Simulation summary

| formula | symmetry | case | experiment | functional | remark | result |
|---|---|---|---|---|---|---|
| thallium thiogallate (TlGaS$_2$) | No. 140 | - | - | LDA | without LO-TO splitting | highest Γ-point phonon frequency 390 cm-1 |
| Ti$_3$VSi$_8$ | No. 21 | +2% biaxial strain in the (001) plane | - | PBEsol | - | average volume per atom 13.9 Å³ per atom |
| brannerite-type ZnV2O6 | C2/m | - | a = 9.245, b = 3.528, c = 6.573 Å (powder XRD, on the paper's own axes); ZnV2O6 (C2): density 4.38 g/cm³ (single crystal, X-ray density) | r2SCAN | - | unit-cell parameter a 9.259 Å; unit-cell parameter b 3.496 Å; unit cell dimension c 6.574 Å; volumetric mass density 4.431 g/cc; average nearest-neighbor distance ⟨d$_{NN}$⟩ 1.746 Å; cell angle beta (conventional cell) 112.0 ° |
| δ2-molybdenum mononitride | - | at 10 GPa | MoN (P63mc) at ambient pressure: volume 10.01 Å³/atom (diffraction) | PBE | - | average volume per atom 9.8 Å³ per atom |
| fluorite ceric oxide | - | at 16 GPa | CeO2 (Fm-3m) at ambient pressure: volume 13.19 Å³/atom (295 K, diffraction) | PBE | - | average volume per atom 12.7 Å³ per atom |
| Ag$_3$In | No. 221 | on the lattice of Mg3In | - | PBE | without LO-TO splitting | highest Γ-point phonon frequency 76 cm-1 |
| Cu$_3$AsP$_2$Cl$_2$ | No. 42 | - | - | rSCAN | - | density of states within about 0.2 eV of the Fermi energy 0.411 states/eV per atom |
| scheelite-type KO$_4$I | - | on the lattice of KO4Br | - | PBEsol | doubtful | average nearest-neighbor distance ⟨d$_{NN}$⟩ 1.963 Å; ⟨d$_{NN}$⟩ (I site, 4-fold coordination) 1.819 Å |
| CrNbF$_6$ | No. 139 | +3% biaxial strain in the (001) plane | - | r2SCAN | - | ε$_{zz}$ (z normal to the (001) plane) -1.207 % |
| CoNi$_2$Cu | No. 156 | - | - | r2SCAN | - | density of states within about 0.2 eV of the Fermi energy 0.945 states/eV per atom; mean Fermi velocity ⟨v$_F$⟩ 3.124 10⁵ m/s; electron spin polarization in an energy window around E$_F$ -69.96 %; maximum local spin moment 1.907 μ_B |
| NbVO$_4$ | No. 109 | -3% uniaxial strain along [001] | - | PBEsol | - | average volume per atom 10.6 Å³ per atom |
| ε-FeSi | P213 | +1.6% biaxial strain in the (001) plane | unstrained FeSi (cubic, P213): density 6.1 g/cm³ (298 K) | r2SCAN | - | volumetric mass density 6.383 g/cc; average nearest-neighbor distance ⟨d$_{NN}$⟩ 2.269 Å; shortest Si–X distance (X in the first shell) 2.269 Å; longest Si–X distance (X = first-shell neighbor) 2.774 Å; ε$_{zz}$ (z normal to the (001) plane) -0.981 % |